Computed values

compound	symmetry	system	theory	remark	result	measured
Fe2Pt3PdNi2	No. 25	[001] axis strained by -2.4%, remaining dimensions unchanged	DFT (LDA)	-	density of states within about 0.2 eV of the Fermi energy 0.972 states/eV per atom; spin polarization around the Fermi energy -52.89 %; largest atomic spin magnetic moment 3.085 μ_B	-
MoVN2	P4/mmm	-	DFT-PBEsol	-	frequency of the lowest Γ-point optical mode (negative values denote imaginary frequencies) -348.0 cm^-1	-
SnGeSeTe	No. 38	under biaxial strain of -1.5% in the (001) plane	DFT-PBEsol	-	longest Se bond length in the first coordination shell 3.138 Å; lattice strain Δd/d_0 of the (001) planes 0.058 %	-
ZrWTe8	P422	-	DFT-PBEsol	-	a-axis length 6.462 Å; lattice parameter c 6.862 Å; density 7.510 g/cc; mean nearest-neighbour distance 2.834 Å; shortest W nearest-neighbour distance 2.823 Å; longest W bond length in the first coordination shell 2.823 Å	-
NaCl-type CaSe	-	-	DFT-r2SCAN	-	mean atomic volume 26.3 Å³ per atom	-
AgCuPdSn	No. 216	-	WC	-	density of states within about 0.2 eV of the Fermi energy 0.321 states/eV per atom; average Fermi velocity 10.34 10⁵ m/s	-
Si2GeSn	No. 156	[11-20] axis strained by +1.6%, remaining dimensions unchanged	DFT-r2SCAN	-	density of states within about 0.2 eV of the Fermi energy 0.025 states/eV per atom	-
NaLi5Sb2	P3m1	-	DFT-HSE06	-	calculated energy gap 1.17 eV	-
PdNi3	No. 47	-	SCAN	-	net spin moment 0.67 μB/atom	Ni0.75Pd0.25 (alloy, Fm-3m): saturation moment per atom = 0.59 μB
LiBr	-	nanosheet, +3.2% in-plane biaxial strain	LAK	without LO-TO splitting	maximum zone-center phonon frequency (no LO-TO splitting) 364 cm^-1	-
gray antimony (Sb)	-	under biaxial strain of -2% in the (10-10) plane	PET-OMat-S (machine-learned potential)	-	strain-induced change in total energy 4.071 meV atom⁻¹; average of the two in-plane principal stresses (tension taken as positive) -1.107 GPa	-
CsCl-type ScPd	-	-	DFT-PBE	-	mean atomic volume 18.2 Å³ per atom	volume = 17.69 Å³/atom (diffraction)
WTi4C5	No. 166	+3.6% [0001] uniaxial strain	PET-OMat-S (machine-learned potential)	-	strain-induced change in total energy 16.13 meV atom⁻¹; uniaxial tensile stress (negative in compression) 14.19 GPa	-
Ca2BiCl	P3m1	-	DFT-PBEsol	-	mean atomic volume 34.2 Å³ per atom	-
gamma-Ge3N4	-	+2% [110] uniaxial strain	DFT (LDA)	-	electron band mass 0.22 m0	-
layered perovskite KLaTiO4	-	under biaxial strain of +2% in the (001) plane	DFT-PBEsol	-	strain-induced change in total energy 5.488 meV atom⁻¹; average of the two in-plane principal stresses (tension taken as positive) 3.249 GPa	-